Calculated properties

compound  symmetry  theory  remark  result  experiment
Fe5O8  C2/m  r2SCAN meta-GGA  -  maximum atomic magnetic moment μ_max 3.72 μ_B; magnetization 0.00 T; energy by which FM order is favored over the best competing order -314.3 meV per magnetic atom  -
Na₃Ni₄O₈  P1, #1  PBE+U  the magnetic order is undecided  maximum atomic magnetic moment μ_max 1.39 μ_B; magnetization 0.21 T; unsigned degree of spin polarisation at EF 100 %; energy by which FM order is favored over the best competing order 2 meV per magnetic atom  -
La₂Cr₂O₃Se₂  I4/mmm, #139  r2SCAN meta-GGA  -  maximum atomic magnetic moment μ_max 2.95 μ_B; magnetization 0.00 T; energy by which FM order is favored over the best competing order -196 meV per magnetic atom  -
Mn₂TaMoO₆  R3, #146  r2SCAN+U  -  maximum atomic magnetic moment μ_max 4.15 μ_B; magnetization 0.00 T; energy by which FM order is favored over the best competing order -68 meV per magnetic atom  -
Cs5CoCl4F4  Pm  r2SCAN meta-GGA  -  maximum atomic magnetic moment μ_max 2.97 μ_B; magnetization 0.00 T; energy by which FM order is favored over the best competing order -63 meV per magnetic atom  -
LiFeCrVO7  P1  r2SCAN+U  -  maximum atomic magnetic moment μ_max 3.92 μ_B; magnetization 0.00 T; energy by which FM order is favored over the best competing order -49.2 meV per magnetic atom  -
Ti2Sn  I4/mmm  DFT (PBE)  -  maximum atomic magnetic moment μ_max 0.46 μ_B; magnetization 0.00 T; unsigned degree of spin polarisation at EF 0.0 %; energy by which FM order is favored over the best competing order -6 meV per magnetic atom  -
YbNiBiF  P4/nmm, #129  r2SCAN meta-GGA  the magnetic order is undecided  maximum atomic magnetic moment μ_max 0.61 μ_B; magnetization 0.13 T; unsigned degree of spin polarisation at EF 41 %; energy by which FM order is favored over the best competing order 0.0 meV per magnetic atom  -
GdOsGa₃  Pm3̄m, #221  r2SCAN meta-GGA  -  maximum atomic magnetic moment μ_max 7.06 μ_B; magnetization 0.30 T; unsigned degree of spin polarisation at EF 9 %; energy by which FM order is favored over the best competing order -6 meV per magnetic atom  -
monoclinic CuF₂  P2₁/c, #14  r2SCAN+rVV10  -  maximum atomic magnetic moment μ_max 0.74 μ_B; magnetization 0.00 T; energy by which FM order is favored over the best competing order -25 meV per magnetic atom  ordered moment = 0.75 μB (monoclinic distorted rutile, for Cu, neutron powder diffraction)
Mn₃Fe₃SiP₂  P6̄2m, #189  DFT (PBE)  -  maximum atomic magnetic moment μ_max 2.85 μ_B; magnetization 1.42 T; unsigned degree of spin polarisation at EF 12 %; energy by which FM order is favored over the best competing order 4 meV per magnetic atom  -
Eu₄Ti₃O₁₀  I4/mmm, #139  r2SCAN meta-GGA  the magnetic order is undecided  maximum atomic magnetic moment μ_max 6.70 μ_B; magnetization 1.54 T; unsigned degree of spin polarisation at EF 84 %; energy by which FM order is favored over the best competing order 1 meV per magnetic atom  -
PtTh2OCl  P-3m1  r2SCAN+rVV10  -  maximum atomic magnetic moment μ_max 0.10 μ_B; magnetization 0.06 T; unsigned degree of spin polarisation at EF 46 %  -
TiMoBr₂Cl₄  P2/c, #13  r2SCAN+U+rVV10  -  maximum atomic magnetic moment μ_max 2.15 μ_B; magnetization 0.00 T; energy by which FM order is favored over the best competing order -3 meV per magnetic atom  -
KMnCrSe₂  P3m1, #156  r2SCAN meta-GGA  -  maximum atomic magnetic moment μ_max 4.03 μ_B; magnetization 0.00 T; energy by which FM order is favored over the best competing order -392 meV per magnetic atom  -
CsRu2O5F  I41md  r2SCAN meta-GGA  -  maximum atomic magnetic moment μ_max 1.17 μ_B; magnetization 0.00 T; energy by which FM order is favored over the best competing order -192 meV per magnetic atom  -
NbCrB4  P6/mmm  r2SCAN meta-GGA  -  maximum atomic magnetic moment μ_max 2.38 μ_B; magnetization 0.00 T; unsigned degree of spin polarisation at EF 0.0 %; energy by which FM order is favored over the best competing order -27 meV per magnetic atom  -
GdPd7Si  F-43m  DFT (PBE)  -  maximum atomic magnetic moment μ_max 6.94 μ_B; magnetization 0.54 T; unsigned degree of spin polarisation at EF 1 %; energy by which FM order is favored over the best competing order 1 meV per magnetic atom  -
Ba4MnO4N  P4/nmm  r2SCAN meta-GGA  -  maximum atomic magnetic moment μ_max 3.23 μ_B; magnetization 0.00 T; energy by which FM order is favored over the best competing order -97 meV per magnetic atom  -
MnFe₂O₆  P312, #149  r2SCAN+U  -  maximum atomic magnetic moment μ_max 4.00 μ_B; magnetization 0.14 T; energy by which FM order is favored over the best competing order -51 meV per magnetic atom  -
CuCoF₆  P1̄, #2  r2SCAN+U  -  maximum atomic magnetic moment μ_max 3.08 μ_B; magnetization 0.25 T  -
Y₄Ag₄O₉  R3m, #160  r2SCAN meta-GGA  -  maximum atomic magnetic moment μ_max 0.73 μ_B; magnetization 0.09 T; energy by which FM order is favored over the best competing order 21 meV per magnetic atom  -
VF2  P-3m1  r2SCAN+rVV10  -  maximum atomic magnetic moment μ_max 2.25 μ_B; magnetization 0.00 T; energy by which FM order is favored over the best competing order -16.2 meV per magnetic atom  -
Cr₃O₅  C2/c, #15  r2SCAN meta-GGA  -  maximum atomic magnetic moment μ_max 2.22 μ_B; magnetization 1.19 T; unsigned degree of spin polarisation at EF 100 %; energy by which FM order is favored over the best competing order 5 meV per magnetic atom  -